Calculated properties

willemite-II Si3N4 [I-43d], -1.5% biaxial strain in the (111) plane, other dimensions held | PBE | lowest zone-center optical phonon frequency (negative if imaginary) 273.9 cm-1 | direction-averaged optical dielectric constant 4.640 | isotropically averaged refractive index n(λ → ∞) 2.154 | birefringence Δn (n_e − n_o) 0.014 [experimental value: unstrained Si3N4 (P63/m): electronic permittivity = 4; unstrained Si3N4 (amorphous): refractive index = 1.99 (293 K)]
TaRuNiCo [Pmmm] | PBEsol | V/N 12.6 Å3/atom
Cs2Pb2Cl3Br3 [P4mm], at 1 GPa | PBEsol+D3(BJ) | calculated band gap 1.84 eV [experimental value: CsPbBr1.5Cl1.5 (alloy, Pnma) at ambient pressure: band gap = 2.72 eV]
ScTaO4 [P-4m2], at 4 GPa | LDA | calculated band gap 2.40 eV
SbAsV2O8 [P1] | HSEsol | calculated E_g^dir 2.296 eV
Y2GaAl2N5 [R3m] | PET-OMAD-S (machine-learned potential) | lowest zone-center optical phonon frequency (negative if imaginary) 37.93 cm-1
monoclinic Ga2S3 [Cc] | HSE06@PBE | calculated E_g^dir 2.933 eV [experimental value: band gap = 3.05 eV (monoclinic, single crystal, 300 K, thermoreflectance)]
HfRhGe [P-62m], under biaxial strain of +0.75% in the (0001) plane | PBEsol | electronic density of states near the Fermi level (within about 0.2 eV) 0.706 states/eV per atom | E_strain 1.037 meV atom⁻¹ | half-trace of the in-plane stress tensor (compression negative) 1.647 GPa
Mg5SSe4 [I-4m2] | PBEsol | crystallographic density D_x 3.071 g/cc | average nearest-neighbour interatomic distance 2.536 angstrom | unit-cell parameter a 4.161 angstrom | lattice parameter c 29.31 angstrom | mean distance d_avg of the 4 nearest atoms from the Mg site 2.546 angstrom
Si2GeSn [Pmm2], under biaxial strain of -0.8% in the (001) plane | PBE | unit-cell parameter a 4.063 angstrom | cell length b 4.089 angstrom | lattice parameter c 5.895 angstrom | crystallographic density D_x 4.197 g/cc | average nearest-neighbour interatomic distance 2.465 angstrom | minimum distance from Ge to its nearest neighbors 2.452 angstrom
In2AlAs3 [I-4m2], same cell size and shape as In2AlP3 | PBE0@PBE | calculated band gap 2.36 eV
LaYSe3 [P3m1] | PBEsol | m_e* 0.52 m₀